Simulation summary

| formula | space group | case | observed | theory | remark | result |
|---|---|---|---|---|---|---|
| rhombohedral C5Ti2WZr2 | R3m | uniaxial strain ε = +2% along [0001] | - | PET-OMat-S (machine-learned potential) | - | E_strain 5.363 meV/atom; uniaxial stress σ (positive in tension) 7.635 GPa |
| monoclinic CrFePt2 | C2/m | - | - | PET-OMat-S (machine-learned potential) | - | transverse wave speed cT in a polycrystalline solid 2.611 km s⁻¹; elastic-constant Debye temperature TD 366.7 K |
| tetragonal AlGaTi10Zn8 | I4/mmm | - | - | r²SCAN | - | computed bandgap 0.00 eV |
| Ti4AlC2Te | P-6m2 | on the lattice of Ti4AlC2Se | - | r²SCAN | - | nearest-neighbor distance averaged over all atoms 2.286 Å; average distance from the Te site to its 6 nearest neighbors 2.732 Å |
| tetragonal NbSbVZr | I4/mmm | - | - | r2SCAN+D3(BJ)-ATM | - | average volume per atom 18.6 Å³/atom |
| tetragonal Ge2Ni3Pd | P4mm | - | - | WC | - | electronic density of states near the Fermi level (within about 0.2 eV) 0.214 states/eV per atom |
| monoclinic Ca2Cr2Cu2S5Te | Pm | - | - | PET-OMat-S (machine-learned potential) | - | lowest Γ-point phonon frequency excluding acoustic modes (imaginary reported as negative) 62.73 cm⁻¹ |
| rhombohedral Hg3SSe4Zn2 | R3m | - | - | GGA-PBEsol | - | average volume per atom 25.6 Å³/atom |
| cubic Co2InU | Fm-3m | - | - | GGA-PBEsol | - | computed bandgap 0.00 eV |
| T1-phase NaNbO3 | - | - | NaNbO3 (Pbcm): smallest direct gap 4.45 eV (295 K, spectroscopic ellipsometry) | GGA-PBEsol | - | computed minimum vertical band gap 1.796 eV |
| tetragonal GaNaS2 | I-42d | lattice fixed to that of AgGaS2 | - | HSE | - | computed minimum vertical band gap 4.309 eV; hole eff. mass (directional harmonic avg.) 0.802 m0 |
| monoclinic GeNi5 | C2/m | - | - | GGA-PBEsol | - | average volume per atom 10.7 Å³/atom |
| tetragonal O6ScTaZr | P42nm | +1.5% shear deformation between [001] and [110] | - | mBEEF | - | CBM effective mass 1.64 m0 |
| rhombohedral Al3In4N6Sb | R3m | - | - | r²SCAN | - | computed bandgap 0.00 eV |
| Mo2RhAg5 | Amm2 | - | - | PET-OMat-S (machine-learned potential) | - | average volume per atom 16.9 Å³/atom |
| tetragonal BiCeORu | P4/nmm | - | - | MACE-MPA-0 (machine-learned potential) | - | elastic stiffness constant C44 56.21 GPa; ν_VRH 0.299; speed of sound (longitudinal, polycrystalline) 4.034 km s⁻¹; transverse wave speed cT in a polycrystalline solid 2.161 km s⁻¹; elastic-constant Debye temperature TD 267.2 K |
| tetragonal C3H9In | P42/n | 3 GPa | - | rVV10 | - | computed minimum vertical band gap 3.638 eV |
| tetragonal Al2Co4NbTa | P4/mmm | - | - | HSE | doubtful: it includes the strain energy of another functional's geometry | formation energy -0.57 eV atom⁻¹ |
| Au2InSeS2 | Cc | on the lattice of Cu2InSeS2 | - | r²SCAN | - | computed bandgap 0.00 eV |
| monoclinic BaF10Ga2Sr | C2 | - | - | GGA-PBEsol | - | CBM effective mass 0.60 m0 |
| orthorhombic BiLi9Sb2 | Immm | biaxially strained by -0.75% in the (001) plane | - | HSE | - | computed minimum vertical band gap 1.141 eV; hole eff. mass (directional harmonic avg.) 0.255 m0; E_strain 0.578 meV/atom; mean in-plane stress σ∥ (positive = tensile) -0.711 GPa |
| cubic Al3S4 | Fd-3m | - | - | r²SCAN | - | formation energy -1.08 eV atom⁻¹ |
| SnPt2S2Se4 | P-3m1 | - | - | rev-vdW-DF2 | - | average volume per atom 21.6 Å³/atom |
| monoclinic CaCu2Mg2N6Si2Sr | C2 | - | - | MACE-MPA-0+D3(BJ) (machine-learned potential) | - | bulk modulus B 121 GPa |